Relaxed structures from a DFT study of interstitial Fe in InAs (F-43m)

They can include metastable forms and reference structures, such as a clean host or a free molecule. Learned potentials proposed many of the starting structures, and made any amorphous part.

A periodic cell (As27FeIn27, atomic moments summing to 2.1 μB), relaxed in r2SCAN+rVV10 with forces of up to 0.15 eV/Å left:
55
Lattice="9.1235 0 -9.1235 0 9.1235 -9.1235 9.1235 9.1235 0" pbc="T T T"
As 13.736 13.633 -16.801
As 16.752 16.713 -16.737
As 10.677 10.747 -16.646
As 13.806 16.716 -13.8
As 10.658 7.598 -13.69
As 13.74 10.604 -13.73
As 7.666 10.702 -13.701
As 16.8 13.619 -13.725
As 10.84 13.841 -13.57
In 15.305 15.19 -12.257
In 9.128 9.127 -12.184
In 12.21 12.044 -12.189
In 6.032 12.092 -12.181
In 12.179 18.004 -12.198
Fe 11.669 15.153 -11.639
As 13.595 13.816 -10.809
As 10.657 4.554 -10.656
As 7.614 7.597 -10.675
As 13.702 7.6 -10.66
As 4.503 10.536 -10.713
As 10.655 10.621 -10.65
As 16.667 10.731 -10.642
As 7.542 13.593 -10.641
As 10.44 16.834 -10.549
In 6.012 3.212 -9.165
In 6.066 9.106 -9.162
In 9.142 6.1 -9.144
In 12.202 9.131 -9.129
In 9.131 12.143 -9.129
In 9.023 0.213 -8.974
In 12.03 15.231 -9.017
As 7.619 4.605 -7.605
As 4.542 7.593 -7.623
As 10.676 7.602 -7.628
As 7.616 10.583 -7.629
As 13.711 10.693 -7.649
As 10.634 13.602 -7.546
In 12.264 6.085 -6.191
In 6.16 0.084 -6.139
In 0.028 6.074 -6.085
In 6.066 6.091 -6.095
In 3.042 9.114 -6.096
In 9.156 9.107 -6.084
In 6.123 12.146 -6.122
In 9.198 3.225 -5.991
In 12.175 12.096 -6.038
As 4.563 4.546 -4.571
As 7.601 7.592 -4.578
As 10.698 10.54 -4.519
In 0.056 2.993 -3.047
In 3.056 6.073 -3.049
In 8.986 6.072 -2.968
In 6.119 9.119 -3.031
In 3.063 3.004 -0.057
In 6.106 6.086 -0.027

A periodic cell (As27FeIn27, atomic moments summing to 2.2 μB), relaxed in r2SCAN+rVV10 with forces of up to 0.22 eV/Å left:
55
Lattice="9.1235 0 -9.1235 0 9.1235 -9.1235 9.1235 9.1235 0" pbc="T T T"
In 15.212 15.219 -18.205
As 10.656 10.703 -16.661
As 13.693 13.658 -16.719
As 16.718 16.778 -16.713
In 12.22 15.23 -15.229
In 18.223 15.217 -15.222
In 9.214 12.305 -15.106
As 10.626 7.581 -13.681
As 13.697 10.569 -13.707
As 7.651 10.706 -13.66
As 16.747 13.643 -13.707
As 13.784 16.748 -13.746
As 10.791 13.82 -13.471
In 6.167 6.098 -12.227
In 12.157 6.079 -12.151
In 9.092 9.096 -12.166
In 12.15 11.981 -12.153
Fe 12.151 15.561 -12.175
In 9.125 3.032 -12.147
As 13.525 13.806 -10.824
As 10.642 4.553 -10.631
As 7.605 7.578 -10.62
As 13.685 7.585 -10.623
As 4.544 10.62 -10.644
As 10.608 10.566 -10.596
As 16.665 10.703 -10.637
As 7.56 13.645 -10.602
As 10.536 16.744 -10.567
In 15.111 12.308 -9.188
In 9.077 0.144 -9.059
In 9.117 6.058 -9.097
In 6.057 9.097 -9.129
In 12.173 9.09 -9.081
In 9.105 12.13 -9.108
In 3.043 12.155 -9.119
In 12.087 15.22 -9.081
As 7.599 4.541 -7.585
As 4.548 7.569 -7.607
As 10.636 7.577 -7.581
As 7.586 10.596 -7.595
As 13.658 10.706 -7.642
As 10.611 13.654 -7.588
In 6.122 0.153 -6.12
In 6.072 6.059 -6.086
In 3.017 9.085 -6.101
In 9.121 9.1 -6.06
In 6.075 12.131 -6.075
In 12.144 12.16 -6.066
As 4.544 4.554 -4.553
As 7.574 7.586 -4.562
As 10.629 10.631 -4.551
In 6.056 3.028 -3.033
In 9.014 6.104 -2.961
In 6.093 9.105 -3.012
In 12.146 9.132 -3.045

A periodic cell (As27FeIn27, charge +1, atomic moments summing to 2.8 μB), relaxed in r2SCAN+rVV10 with forces of up to 0.12 eV/Å left:
55
Lattice="9.1235 0 -9.1235 0 9.1235 -9.1235 9.1235 9.1235 0" pbc="T T T"
As 10.669 10.636 -16.732
As 13.686 13.657 -16.744
As 16.74 16.694 -16.74
In 15.199 12.159 -15.201
As 10.647 7.582 -13.687
As 13.71 10.576 -13.715
As 7.63 10.653 -13.689
As 16.741 13.655 -13.689
As 13.699 16.759 -13.699
As 10.639 13.706 -13.615
Fe 12.694 14.659 -12.687
In 6.215 6.108 -12.156
In 9.132 9.111 -12.184
In 12.175 11.986 -12.17
As 10.655 4.551 -10.657
As 4.577 10.638 -10.656
As 16.732 10.636 -10.671
As 7.628 7.632 -10.61
As 13.688 7.585 -10.648
As 10.617 10.606 -10.617
As 7.587 13.669 -10.636
As 13.616 13.694 -10.63
As 10.639 16.736 -10.637
In 9.112 0.019 -9.111
In 6.127 3.041 -9.138
In 2.997 6.103 -9.072
In 9.142 6.067 -9.139
In 6.074 9.139 -9.108
In 12.19 9.116 -9.13
In 9.123 12.178 -9.118
As 7.617 4.574 -7.609
As 4.573 7.59 -7.607
As 10.612 7.636 -7.631
As 7.604 10.652 -7.604
As 13.695 10.653 -7.625
As 10.638 13.667 -7.583
In 12.163 6.118 -6.216
In 6.149 0.031 -6.141
In 3.062 3.039 -6.083
In 9.15 3.042 -6.115
In 0.004 6.069 -6.074
In 6.085 6.079 -6.081
In 3.034 9.086 -6.096
In 9.112 9.141 -6.072
As 4.571 4.555 -4.567
As 7.607 7.594 -4.573
As 10.659 10.638 -4.577
In 6.089 3.038 -3.054
In 3.034 0.018 -3.032
In 0.028 3.026 -3.047
In 3.053 6.072 -3.049
In 9.074 6.107 -2.996
In 6.095 9.09 -3.036
In 3.047 3.026 -0.027
In 6.075 6.071 -0.003

A periodic cell (As64FeIn64, charge +1, atomic moments summing to 2.9 μB), relaxed in r2SCAN+rVV10:
129
Lattice="-12.1647 0 12.1647 0 12.1647 12.1647 -12.1647 12.1647 0" pbc="T T T"
In -3.054 3.055 0.003
In -9.148 9.13 0.09
In -3.04 0.003 3.04
In -6.077 3.055 3.027
In -3.04 6.08 3.041
In -12.168 9.127 3.048
In -0.003 3.055 3.055
In -9.119 6.067 3.06
In -6.079 9.118 3.056
In -9.125 12.159 3.051
As -4.561 4.564 4.562
As -7.605 7.6 4.566
As -10.643 10.64 4.564
As -13.682 13.684 4.563
In -6.044 0.071 6.046
In -9.124 3.043 6.089
In -3.024 3.057 6.078
In -12.163 6.085 6.083
In -6.083 6.081 6.083
In -15.195 9.126 6.076
In -9.123 9.121 6.086
In -3.056 9.118 6.079
In -12.163 12.162 6.082
In -6.085 12.162 6.085
In -9.128 15.186 6.072
As -7.604 4.562 7.604
As -10.642 7.601 7.602
As -4.566 7.6 7.605
As -13.68 10.639 7.601
As -7.603 10.642 7.602
As -16.706 13.703 7.617
As -10.642 13.677 7.602
As -13.668 16.742 7.609
In -9.12 0.005 9.121
In -12.156 3.042 9.121
In -6.089 3.043 9.124
In -15.185 6.067 9.124
In -9.123 6.084 9.123
In -3.06 6.067 9.119
In -18.157 9.132 9.091
In -12.159 9.121 9.122
In -6.087 9.122 9.123
In -0.091 9.129 9.147
In -15.193 12.158 9.121
In -9.123 12.157 9.123
In -3.052 12.16 9.125
In -12.171 15.187 9.116
In -6.073 15.187 9.128
In -9.121 18.13 9.121
As -10.642 4.561 10.642
As -13.679 7.599 10.64
As -7.602 7.601 10.643
As -10.643 10.641 10.643
As -4.565 10.64 10.643
As -19.767 13.672 10.643
As -13.687 13.679 10.646
As -7.603 13.677 10.642
As -16.713 10.647 10.655
As -16.733 16.718 10.65
As -10.662 16.695 10.662
As -13.71 19.739 10.66
In -12.194 0.069 12.196
In -9.121 3.043 12.156
In -18.238 6.1 12.168
In -12.162 6.08 12.163
In -6.083 6.086 12.164
In -15.189 9.118 12.165
In -9.123 9.121 12.159
In -3.049 9.127 12.168
In -18.245 12.163 12.164
In -12.16 12.162 12.16
In -6.082 12.162 12.164
In -15.208 15.199 12.164
In -9.116 15.188 12.171
In -12.171 18.235 12.17
As -13.684 4.564 13.684
As -16.722 7.616 13.687
As -10.64 7.6 13.679
As -19.753 10.649 13.699
As -13.681 10.647 13.682
As -7.602 10.64 13.68
As -22.793 13.703 13.702
As -16.725 13.678 13.684
As -10.646 13.68 13.686
As -4.562 13.684 13.682
As -19.76 16.718 13.676
As -13.689 16.716 13.688
As -7.608 16.739 13.67
As -10.66 19.739 13.708
As -16.723 19.765 13.686
As -13.679 22.808 13.679
In -9.125 6.068 15.186
In -12.165 9.118 15.19
In -6.078 9.126 15.196
In -15.205 12.159 15.204
In -9.121 12.159 15.194
In -18.246 15.199 15.201
In -12.165 15.2 15.207
In -15.205 18.243 15.205
As -13.686 7.616 16.723
As -16.728 10.648 16.727
As -10.655 10.648 16.713
As -19.762 13.679 16.722
As -13.685 13.678 16.724
As -7.616 13.701 16.708
As -22.799 16.739 16.739
As -16.721 16.715 16.72
As -10.65 16.718 16.733
As -19.749 19.74 16.701
As -13.686 19.764 16.722
As -16.728 22.806 16.729
In -12.163 6.105 18.242
In -9.092 9.133 18.16
In -12.165 12.164 18.245
In -15.203 15.2 18.245
In -18.239 18.234 18.238
As -19.746 16.693 19.745
As -16.7 19.739 19.747
As -19.732 22.796 19.732
As -13.699 10.65 19.753
As -16.723 13.68 19.763
As -10.642 13.672 19.767
As -13.676 16.717 19.759
As -22.757 19.802 19.819
Fe -21.275 21.328 21.297
As -13.701 13.702 22.794
As -16.737 16.738 22.799
As -19.814 19.801 22.761
As -22.84 22.784 22.838

A periodic cell (As64FeIn64, charge +1, atomic moments summing to 2.9 μB), relaxed in r2SCAN+rVV10 with forces of up to 0.12 eV/Å left:
129
Lattice="-12.1647 0 12.1647 0 12.1647 12.1647 -12.1647 12.1647 0" pbc="T T T"
In -9.123 9.123 -0.001
In -6.08 3.046 3.033
As -4.553 4.559 4.552
As -7.601 7.603 4.556
As -10.645 10.646 4.556
As -13.691 13.694 4.552
In -3.04 3.044 6.082
In -9.127 3.062 6.092
In -6.074 6.084 6.068
In -15.188 9.119 6.089
In -9.123 9.124 6.071
In -3.059 9.133 6.098
In -18.244 12.17 6.09
In -12.164 12.173 6.066
In -9.114 15.189 6.096
In -12.168 18.245 6.095
As -7.591 4.571 7.6
As -10.645 7.603 7.59
As -4.565 7.601 7.607
As -7.603 10.647 7.595
As -13.681 10.657 7.597
As -16.724 13.69 7.606
As -10.652 13.687 7.604
As -13.688 16.725 7.611
In -6.085 3.043 9.124
In -9.124 6.087 9.101
In -3.045 6.082 9.128
In -18.242 9.116 9.13
In -12.165 9.124 9.098
In -6.086 9.128 9.109
In -15.206 12.165 9.124
In -9.123 12.166 9.104
In -12.167 15.205 9.129
In -9.113 18.24 9.127
As -10.624 4.543 10.614
As -13.703 7.622 10.615
As -7.593 7.594 10.632
As -16.727 10.645 10.642
As -4.537 10.631 10.615
As -10.657 10.656 10.624
As -19.77 13.684 10.639
As -13.686 13.683 10.65
As -7.619 13.708 10.616
As -10.642 16.729 10.639
As -13.682 19.77 10.637
As -16.729 16.726 10.65
In -12.204 6.043 12.06
In -9.112 9.141 12.074
In -6.031 12.217 12.066
In -15.215 9.125 12.165
In -18.249 12.165 12.163
In -12.163 12.164 12.167
In -21.288 15.195 12.163
In -15.207 15.205 12.17
In -9.124 15.217 12.164
In -18.247 18.247 12.169
In -12.162 18.25 12.159
In -15.194 21.288 12.161
As -13.675 4.57 13.668
As -10.719 7.536 13.724
As -16.724 7.602 13.682
As -19.766 10.644 13.682
As -13.694 10.654 13.679
As -7.541 10.715 13.7
As -22.809 13.686 13.682
As -16.73 13.686 13.688
As -10.653 13.698 13.678
As -4.564 13.684 13.678
As -19.759 16.715 13.679
As -13.684 16.731 13.682
As -7.598 16.727 13.68
As -16.714 19.762 13.677
As -10.644 19.767 13.681
As -13.684 22.811 13.681
Fe -9.148 9.078 14.756
In -12.169 3.038 15.192
In -15.206 6.079 15.192
In -18.247 9.125 15.203
In -12.257 9.107 15.223
In -21.287 12.163 15.201
In -15.215 12.167 15.208
In -9.104 12.246 15.207
In -3.037 12.167 15.195
In -18.246 15.201 15.214
In -12.169 15.217 15.205
In -21.309 18.151 15.219
In -15.199 18.245 15.208
In -9.123 18.248 15.199
In -18.168 21.309 15.204
In -12.164 21.287 15.2
As -16.727 10.646 16.726
As -10.59 10.594 16.677
As -19.768 13.684 16.726
As -13.682 13.685 16.716
As -16.732 16.736 16.723
As -10.643 16.728 16.722
As -19.817 19.814 16.669
As -13.684 19.768 16.723
As -16.702 22.824 16.75
As -13.718 7.586 16.76
As -7.588 13.713 16.752
As -22.827 16.695 16.758
In -18.244 12.168 18.241
In -12.152 12.167 18.216
In -15.206 15.208 18.242
In -12.166 18.244 18.238
In -18.25 18.264 18.231
In -21.285 21.289 18.309
As -13.664 10.648 19.745
As -10.638 13.673 19.75
As -16.721 13.687 19.758
As -19.762 16.739 19.751
As -13.683 16.724 19.759
As -22.814 19.756 19.783
As -16.731 19.771 19.755
As -19.752 22.819 19.783
In -12.166 9.13 21.289
In -15.184 12.174 21.263
In -9.129 12.164 21.292
In -18.236 15.22 21.267
In -12.169 15.19 21.266
In -15.215 18.238 21.268
As -13.683 13.688 22.802
As -16.721 16.726 22.802
As -19.764 19.764 22.809
As -22.811 22.81 22.809
In -12.166 12.169 24.323
In -15.203 15.207 24.32
In -18.24 18.244 24.322

A periodic cell (As64FeIn64, charge +1, atomic moments summing to 2.9 μB), relaxed in r2SCAN+rVV10 with forces of up to 0.11 eV/Å left:
129
Lattice="-12.1647 0 12.1647 0 12.1647 12.1647 -12.1647 12.1647 0" pbc="T T T"
In -3.024 0.005 3.021
In -9.113 6.098 3.026
In -12.157 9.128 3.044
In -9.123 12.165 3.057
As -13.656 13.673 4.538
As -4.566 4.559 4.556
As -7.608 7.619 4.551
As -10.644 10.643 4.575
In -15.152 15.205 6.038
In -12.157 6.088 6.096
In -6.083 6.119 6.061
In -15.189 9.123 6.101
In -9.115 9.133 6.093
In -12.156 12.169 6.095
Fe -6.283 2.8 6.618
As -7.658 4.627 7.608
As -10.635 7.611 7.615
As -4.562 7.601 7.601
As -13.688 10.665 7.621
As -7.598 10.652 7.609
As -16.664 13.631 7.562
As -10.636 13.689 7.607
As -13.685 16.722 7.598
In -9.115 0.002 9.117
In -12.169 3.045 9.124
In -15.193 6.09 9.13
In -3.033 6.086 9.108
In -18.238 9.111 9.128
In -12.159 9.14 9.14
In -6.074 9.134 9.118
In -9.117 12.172 9.131
In -12.153 15.213 9.118
In -9.168 6.151 9.232
In -15.161 12.145 9.223
In -18.267 15.215 9.266
As -4.553 10.643 10.642
As -7.593 13.692 10.644
As -10.642 16.733 10.641
As -13.682 19.764 10.637
As -10.65 4.545 10.669
As -13.675 7.611 10.652
As -7.574 7.636 10.684
As -16.741 10.639 10.666
As -10.631 10.655 10.658
As -19.786 13.66 10.691
As -13.654 13.712 10.681
As -16.7 16.744 10.667
In -15.184 3.053 12.148
In -18.231 6.096 12.15
In -12.162 6.096 12.182
In -21.286 9.127 12.16
In -15.19 9.129 12.178
In -9.113 9.161 12.204
In -24.319 12.161 12.158
In -18.242 12.156 12.206
In -12.133 12.17 12.196
In -6.074 12.165 12.153
In -21.289 15.207 12.2
In -15.197 15.21 12.198
In -9.12 15.212 12.152
In -18.24 18.246 12.19
In -12.162 18.249 12.161
In -15.198 21.286 12.158
As -13.679 4.565 13.69
As -16.722 7.611 13.686
As -10.63 7.613 13.694
As -19.777 10.639 13.699
As -13.673 10.655 13.696
As -7.582 10.682 13.724
As -22.806 13.674 13.691
As -16.721 13.688 13.702
As -10.613 13.704 13.712
As -4.535 13.682 13.656
As -19.76 16.727 13.7
As -13.679 16.742 13.697
As -7.604 16.749 13.66
As -16.708 19.765 13.687
As -10.645 19.774 13.679
As -13.674 22.804 13.676
In -6.054 15.229 15.122
In -15.191 6.103 15.199
In -18.239 9.133 15.205
In -12.148 9.137 15.21
In -15.198 12.166 15.217
In -24.311 15.212 15.197
In -18.241 15.208 15.222
In -12.171 15.208 15.204
In -21.284 18.251 15.213
In -15.195 18.256 15.226
In -18.242 21.27 15.196
In -9.103 12.199 15.258
As -13.673 7.613 16.729
As -16.723 10.647 16.73
As -10.627 10.656 16.744
As -19.764 13.687 16.733
As -13.68 13.691 16.731
As -22.802 16.727 16.728
As -16.717 16.732 16.734
As -10.653 16.751 16.701
As -19.758 19.766 16.729
As -13.668 19.777 16.741
As -16.689 22.778 16.691
As -7.507 13.765 16.784
In -12.162 6.079 18.241
In -15.205 9.123 18.243
In -12.181 12.152 18.246
In -21.282 15.21 18.25
In -21.295 21.264 18.245
In -18.218 24.199 18.247
In -18.241 12.169 18.25
In -15.2 15.209 18.253
In -9.221 15.236 18.269
In -18.24 18.247 18.253
As -13.69 10.637 19.772
As -16.72 13.689 19.77
As -10.663 13.668 19.777
As -19.762 16.73 19.77
As -13.678 16.732 19.771
As -22.813 19.758 19.769
As -16.716 19.769 19.771
As -19.779 22.779 19.778
In -12.161 9.122 21.285
In -15.201 12.169 21.287
In -18.238 15.211 21.287
In -21.281 18.249 21.286
As -13.673 13.684 22.806
As -16.715 16.732 22.805
As -19.765 19.771 22.808
As -22.8 22.81 22.798

A periodic cell (As27FeIn27, charge +1, atomic moments summing to 2.8 μB), relaxed in r2SCAN+rVV10 with forces of up to 0.18 eV/Å left:
55
Lattice="9.1235 0 -9.1235 0 9.1235 -9.1235 9.1235 9.1235 0" pbc="T T T"
In 12.177 12.169 -18.231
In 15.189 15.186 -18.214
As 10.628 10.671 -16.688
As 13.679 13.668 -16.691
As 16.717 16.694 -16.697
In 6.086 9.107 -15.185
In 12.162 15.195 -15.179
In 12.186 9.105 -15.066
In 9.07 12.191 -15.108
As 13.715 10.651 -13.656
As 16.73 13.679 -13.677
As 13.694 16.707 -13.676
As 10.653 7.551 -13.645
As 7.597 10.605 -13.642
As 10.648 13.693 -13.635
In 6.098 6.085 -12.156
In 12.172 6.055 -12.103
In 9.152 9.102 -12.145
In 15.196 9.106 -12.129
In 12.15 12.134 -12.148
In 6.103 12.18 -12.148
In 9.105 15.203 -12.107
As 16.699 10.679 -10.662
As 13.713 13.64 -10.668
As 10.635 4.544 -10.605
As 7.638 7.573 -10.642
As 13.686 7.588 -10.609
As 4.579 10.646 -10.625
As 10.654 10.614 -10.62
As 7.607 13.672 -10.591
As 10.71 16.761 -10.613
In 6.151 9.13 -9.158
In 6.08 3.042 -9.083
In 9.133 6.076 -9.081
In 12.172 9.11 -9.088
In 18.106 9.173 -9.094
In 9.123 12.121 -9.107
In 12.166 15.029 -9.11
Fe 2.541 8.604 -8.564
As 4.599 7.581 -7.669
As 7.593 4.565 -7.571
As 10.651 7.591 -7.573
As 7.61 10.618 -7.576
As 13.698 10.624 -7.58
As 10.631 13.615 -7.564
In 3.062 3.006 -6.052
In 0.018 6.065 -6.071
In 9.137 9.111 -6.057
In 6.101 12.161 -6.077
In 6.085 6.075 -6.009
As 4.548 4.55 -4.531
As 7.612 7.61 -4.521
As 10.644 10.635 -4.542
In 3.089 0.023 -3.066
In 0.017 3.056 -3.037

A periodic cell (As64FeIn64, charge +1, atomic moments summing to 2.8 μB), relaxed in r2SCAN+rVV10:
129
Lattice="-12.1647 0 12.1647 0 12.1647 12.1647 -12.1647 12.1647 0" pbc="T T T"
In -3.058 0.014 3.046
In -6.075 3.033 3.048
In -3.038 6.083 3.043
Fe -9.646 8.572 3.584
As -7.561 7.615 4.506
As -4.577 4.577 4.562
As -10.641 10.7 4.551
As -13.687 13.687 4.559
In -6.08 0.001 6.082
In -3.049 3.052 6.082
In -6.09 6.06 6.128
In -0.003 6.082 6.082
In -12.221 12.179 6.138
In -9.116 9.143 6.21
As -7.624 4.547 7.614
As -10.655 7.582 7.626
As -4.564 7.612 7.601
As -13.705 10.62 7.622
As -7.567 10.675 7.621
As -16.726 13.688 7.598
As -10.645 13.689 7.603
As -13.687 16.73 7.601
In -9.113 0.005 9.111
In -9.122 6.069 9.149
In -3.04 6.083 9.123
In -18.236 9.132 9.106
In -12.166 9.119 9.139
In -6.076 9.118 9.139
In -15.215 12.173 9.13
In -9.135 12.168 9.128
In -18.238 15.203 9.126
In -12.17 15.218 9.129
In -9.131 18.249 9.116
As -10.653 4.557 10.649
As -13.682 7.591 10.639
As -7.602 7.602 10.647
As -16.729 10.645 10.645
As -10.642 10.64 10.643
As -4.567 10.656 10.643
As -19.765 13.686 10.642
As -13.683 13.688 10.643
As -7.603 13.684 10.634
As -16.724 16.731 10.642
As -13.684 19.777 10.647
As -10.649 16.745 10.657
In -12.149 0.022 12.139
In -18.233 6.098 12.139
In -15.189 9.127 12.144
In -9.137 15.189 12.145
In -15.206 3.046 12.16
In -9.116 3.049 12.157
In -12.166 6.081 12.172
In -6.082 6.079 12.163
In -9.124 9.121 12.167
In -3.064 9.118 12.151
In -18.246 12.171 12.161
In -12.167 12.161 12.156
In -6.091 12.169 12.168
In -15.21 15.203 12.157
In -12.21 18.228 12.177
As -7.568 16.692 13.638
As -13.718 22.852 13.638
As -13.689 4.56 13.688
As -16.699 7.597 13.659
As -10.643 7.602 13.685
As -19.779 10.641 13.694
As -13.68 10.64 13.676
As -7.604 10.643 13.684
As -22.813 13.705 13.671
As -16.726 13.686 13.683
As -10.642 13.676 13.677
As -4.563 13.691 13.68
As -19.768 16.73 13.683
As -13.699 16.713 13.707
As -16.732 19.77 13.684
As -10.605 19.795 13.655
In -12.165 3.048 15.208
In -9.123 6.083 15.204
In -18.182 9.143 15.162
In -12.163 9.123 15.202
In -6.088 9.124 15.206
In -21.277 12.22 15.188
In -15.197 12.164 15.189
In -9.125 12.159 15.203
In -18.241 15.215 15.196
In -12.176 15.169 15.197
In -9.114 18.088 15.186
In -15.231 18.241 15.204
In -12.3 21.335 15.193
As -13.683 7.602 16.724
As -16.709 10.65 16.72
As -10.645 10.643 16.724
As -19.759 13.705 16.725
As -13.691 13.673 16.727
As -7.6 13.679 16.72
As -22.811 16.73 16.725
As -16.733 16.726 16.732
As -10.662 16.677 16.737
As -19.769 19.768 16.725
As -13.707 19.758 16.731
As -16.729 22.81 16.723
In -15.198 9.122 18.241
In -9.124 9.124 18.243
In -18.232 12.177 18.219
In -12.165 12.158 18.245
In -21.293 15.213 18.243
In -15.203 15.206 18.239
In -18.258 18.246 18.247
In -12.157 18.246 18.231
In -15.226 21.286 18.247
In -9.119 15.174 18.252
As -13.688 10.642 19.767
As -16.724 13.687 19.76
As -10.649 13.678 19.768
As -19.775 16.725 19.769
As -13.679 16.731 19.75
As -22.81 19.769 19.762
As -16.729 19.76 19.763
As -19.765 22.81 19.759
In -12.164 9.123 21.279
In -15.207 12.166 21.281
In -18.248 15.205 21.279
In -12.165 15.211 21.277
In -15.201 18.244 21.275
As -13.689 13.694 22.796
As -16.722 16.724 22.795
As -19.755 19.768 22.781
As -22.81 22.821 22.787
In -21.26 21.313 24.265

A periodic cell (As27FeIn27, charge +3, net moment 5 μB), relaxed in HSE06:
55
Lattice="9.1235 0 -9.1235 0 9.1235 -9.1235 9.1235 9.1235 0" pbc="T T T"
As 10.677 10.655 -16.703
As 13.694 13.67 -16.733
As 16.714 16.69 -16.716
In 9.131 6.094 -15.176
In 12.148 9.109 -15.172
In 15.196 12.174 -15.195
As 10.639 7.597 -13.667
As 13.695 10.629 -13.698
As 16.731 13.669 -13.694
As 7.604 10.657 -13.628
As 10.683 13.728 -13.627
As 13.641 16.687 -13.64
In 9.13 3.067 -12.152
In 6.219 6.103 -12.152
In 12.152 6.083 -12.153
In 9.134 9.109 -12.158
In 15.174 9.108 -12.151
In 12.155 12.025 -12.153
Fe 12.156 15.215 -12.153
As 16.703 10.652 -10.679
As 13.627 13.726 -10.685
As 10.668 16.687 -10.671
As 10.638 4.566 -10.641
As 7.614 7.637 -10.6
As 13.667 7.596 -10.643
As 10.611 10.628 -10.612
As 4.579 10.666 -10.602
As 7.578 13.67 -10.615
In 6.127 3.015 -9.057
In 12.152 3.069 -9.129
In 9.137 6.082 -9.135
In 15.178 6.095 -9.133
In 6.089 9.148 -9.093
In 12.161 9.109 -9.135
In 9.113 12.172 -9.111
In 9.049 0.097 -9.046
In 3.033 6.104 -8.968
As 7.592 4.616 -7.591
As 4.581 7.637 -7.57
As 10.604 7.636 -7.615
As 7.595 10.67 -7.589
As 13.63 10.654 -7.604
As 10.614 13.671 -7.578
In 12.158 6.106 -6.217
In 6.138 0.099 -6.134
In 9.063 3.018 -6.122
In 3.031 3.07 -6.053
In 9.102 9.146 -6.085
In 6.048 6.083 -6.047
As 7.572 7.634 -4.583
As 10.608 10.666 -4.578
As 4.543 4.566 -4.544
In 3.033 0.159 -3.029
In 6.053 3.069 -3.03
In 8.971 6.103 -3.032

A periodic cell (As27FeIn27, charge +2, net moment 4 μB), relaxed in HSE06 with forces of up to 0.12 eV/Å left:
55
Lattice="9.1235 0 -9.1235 0 9.1235 -9.1235 9.1235 9.1235 0" pbc="T T T"
As 10.664 10.663 -16.705
As 13.691 13.672 -16.737
As 16.717 16.713 -16.716
In 9.123 6.093 -15.183
In 12.144 9.111 -15.186
In 15.193 12.171 -15.195
As 10.634 7.6 -13.671
As 13.692 10.621 -13.697
As 16.733 13.669 -13.692
As 13.663 16.704 -13.671
As 7.605 10.663 -13.646
As 10.679 13.726 -13.629
In 6.191 6.095 -12.158
In 12.155 6.091 -12.154
In 9.12 9.113 -12.162
In 12.153 12.037 -12.157
In 9.128 3.059 -12.148
In 15.186 9.116 -12.144
Fe 12.179 15.275 -12.129
As 16.707 10.659 -10.659
As 13.632 13.704 -10.678
As 10.638 4.572 -10.64
As 7.605 7.627 -10.611
As 13.67 7.602 -10.637
As 10.612 10.623 -10.617
As 4.568 10.659 -10.615
As 7.572 13.67 -10.617
As 10.633 16.702 -10.648
In 9.067 0.08 -9.055
In 6.11 3.041 -9.073
In 12.15 3.061 -9.13
In 9.128 6.084 -9.129
In 15.185 6.097 -9.124
In 6.08 9.142 -9.102
In 12.164 9.117 -9.123
In 9.113 12.171 -9.114
In 3.025 6.095 -8.994
As 7.597 4.603 -7.588
As 4.572 7.626 -7.579
As 10.611 7.629 -7.612
As 7.593 10.662 -7.591
As 13.648 10.66 -7.601
As 10.615 13.67 -7.574
In 12.16 6.099 -6.194
In 6.129 0.081 -6.12
In 9.095 3.048 -6.092
In 3.035 3.059 -6.056
In 6.056 6.083 -6.057
In 9.106 9.141 -6.079
As 7.573 7.629 -4.576
As 10.615 10.661 -4.569
As 4.544 4.57 -4.546
In 3.03 0.113 -3.03
In 6.055 3.058 -3.035
In 8.989 6.096 -3.028

A periodic cell (As27FeIn27, charge +1, net moment 3 μB), relaxed in HSE06:
55
Lattice="9.1235 0 -9.1235 0 9.1235 -9.1235 9.1235 9.1235 0" pbc="T T T"
As 10.656 10.676 -16.692
As 13.69 13.672 -16.735
As 16.714 16.752 -16.714
In 9.11 6.101 -15.203
In 12.148 9.111 -15.195
In 15.198 12.166 -15.2
As 10.632 7.598 -13.675
As 13.693 10.618 -13.696
As 7.619 10.681 -13.652
As 16.736 13.669 -13.696
As 13.711 16.733 -13.708
As 10.695 13.731 -13.613
In 9.127 3.046 -12.155
In 6.153 6.097 -12.189
In 12.153 6.087 -12.152
In 9.114 9.114 -12.161
In 12.159 12.05 -12.152
In 15.194 9.117 -12.143
Fe 12.165 15.256 -12.143
As 16.69 10.679 -10.65
As 13.625 13.719 -10.69
As 10.636 4.564 -10.638
As 7.599 7.61 -10.626
As 13.672 7.601 -10.633
As 4.552 10.635 -10.634
As 10.615 10.621 -10.617
As 7.573 13.673 -10.617
As 10.593 16.736 -10.601
In 9.078 0.098 -9.074
In 12.158 3.047 -9.129
In 6.074 3.084 -9.103
In 9.123 6.085 -9.122
In 15.199 6.104 -9.107
In 6.072 9.127 -9.114
In 12.162 9.117 -9.112
In 9.109 12.167 -9.111
In 2.996 6.104 -9.042
As 7.596 4.593 -7.587
As 4.56 7.609 -7.588
As 10.624 7.612 -7.6
As 7.591 10.64 -7.595
As 13.654 10.677 -7.612
As 10.617 13.672 -7.579
In 6.11 0.099 -6.1
In 3.026 3.048 -6.056
In 9.124 3.085 -6.066
In 6.061 6.085 -6.06
In 12.19 6.106 -6.149
In 9.112 9.128 -6.072
As 7.583 7.613 -4.56
As 10.63 10.635 -4.553
As 4.545 4.565 -4.547
In 3.029 0.021 -3.031
In 6.056 3.048 -3.028
In 9.034 6.102 -2.999
